PBEsol predicts that a thin film exposing the (112̄0) face of In₄NP₃ (approximately 10 Å thick) has an E_vac − E_VBM of 5.20 eV.
r2SCAN gives Cd2SeTe [Cm] a unit-cell edge length a of 30.33 angstrom, a unit-cell parameter b of 4.489 angstrom and a unit cell dimension c of 7.770 angstrom.
r2SCAN predicts that La2AuGe [Fm-3m] has a volume per atom of 26.9 A^3/atom.
r2SCAN predicts that KMgSbBr₅Cl [No. 1] has a GH of 6.25 GPa, an isotropic Young's modulus in the Voigt–Reuss–Hill (VRH) scheme of 16.43 GPa, an alloy formation enthalpy from the P312 parent compounds KMgSbCl₆ and KMgSbBr₆ of -0.252 meV atom⁻¹, a Poisson's ratio (Voigt–Reuss–Hill average) of 0.315, a longitudinal sound speed in the polycrystalline material of 2.620 km/s and a polycrystalline transverse sound velocity of 1.361 km/s.
PBEsol gives Fe substituting for Cu (site 1 of 3) in Ca3Cu4 [R-3] (1 in 16) a substitution energy E_sub of 1.48 eV.
HSE06@PBE predicts that a two-dimensional structure of Bi₂O₂ClBr [No. 99] (2 ML) has a calculated lowest direct bandgap of 3.912 eV.
HSEsol gives a (100)-oriented surface of Ba₂MgBi₂ [No. 36] (9.9 Å slab) a calculated lowest direct bandgap of 0.798 eV.
r2SCAN gives tin replacing gallium (Sn_Ga) in Ti₂Ga [No. 139] (1/9 substitution) an electronic density of states near the Fermi level (within about 0.4 eV) of 0.714 states/eV per atom.
PBEsol gives a neutral Cl-on-Co antisite in a sheet of CoCl3 (32-atom cell) an E_vac − E_VBM of 6.54 eV.
rev-vdW-DF2 gives Ti4Mo2CoNi [I4/mmm] an electronic density of states near the Fermi level (within about 0.4 eV) of 0.937 states/eV per atom and an alloy formation enthalpy from the P4/mmm parent compounds Ti₂MoNi and Ti₂MoCo of 1.852 meV atom⁻¹.
r2SCAN gives a neutral Zn vacancy in Sr2RuZnO6 [I4/m] (40-atom cell, from the pure elements) a defect formation energy of 4.67 eV.
PBEsol gives cobalt replacing iridium (Co_Ir) in Fe₂Ir₄GaAl [No. 123] (1/16 substitution) a unit-cell edge length a of 4.215 angstrom, a unit cell dimension c of 5.964 angstrom, an average nearest-neighbor distance at the 8-coordinate dopant site of 2.527 angstrom and a change in average atomic volume of -0.878 %.
HSE06 gives the (010) surface of Hf3Rh2CuGaAl2 [Amm2] (6.2 Å film) a work function of 4.24 eV.
AM05 predicts that molybdenum replacing niobium (Mo_Nb) in potassium niobate [No. 99] (1/6 substitution) (remark: doubtful: it includes the strain energy of another functional's geometry) has a substitution energy E_sub of 2.04 eV.
HISS gives the (10-11) surface of Au3AgSn3 [R-3] (12.9 Å film) (remark: doubtful: it includes the strain energy of another functional's geometry) a surface formation energy of 0.54 J m⁻².
r2SCAN gives cadmium replacing antimony (Cd_Sb) in trigonal cesium antimony chloride [No. 164] (16.7% Cd doping) a calculated max. energy gap near EF of 2.731 eV and a calculated HOMO-LUMO energy gap ΔEHL of 0.000 eV. In the lab, undoped Cs3Sb2Cl9 (P-3m1) shows an optical gap of 2.86 eV (295 K, UV-vis absorption).
mTASK gives chromium replacing silicon (Cr_Si) in andalusite (Al₂SiO₅) (1/4 substitution) a total spin magnetic moment of the cell of 1.997 μ_B and a maximum spin magnetic moment on a single atom of 2.130 μ_B.
PBEsol gives the (010) surface of VO2 [P-1] (5.0 Å film) a surface formation energy of 0.51 J m⁻².
HSE06 predicts that molybdenum replacing tungsten (Mo_W) in WTi₂VC₄ [No. 2] (1/4 substitution) has an electronic density of states near the Fermi level (within about 0.4 eV) of 0.293 states/eV per atom.
PBEsol gives Sc₆CuSe₂ [No. 189] an elastic tensor component C33 of 126.2 GPa, an elastic tensor component C44 of 62.71 GPa, a maximum zone-centre vibrational frequency of the computational cell of 251.8 cm^-1, a Poisson's ratio (Voigt–Reuss–Hill average) of 0.255, a longitudinal sound speed in the polycrystalline material of 5.580 km/s and a polycrystalline transverse sound velocity of 3.199 km/s.
HSE06 predicts that a neutral sodium-site vacancy (V_Na) (11-fold site) in Na₄BaAs₂ [No. 166] (28-site supercell) has a calculated max. energy gap near EF of 1.214 eV and a calculated HOMO-LUMO energy gap ΔEHL of 0.000 eV.
LAK predicts that Zr₆AlAs₂ [No. 189] has a calculated band gap of 0.00 eV.
r2SCAN+D3(BJ)-ATM+SOC gives a (100)-oriented surface of Ti₄TaN₄ [No. 87] (10.0 Å slab) a work function of 2.90 eV.
HSEsol predicts that a (112̄0)-oriented surface of KCrOsO₆ [No. 149] (10.2 Å slab) (remark: not the ground state) has a magnetic moment of 0.22 μB/atom.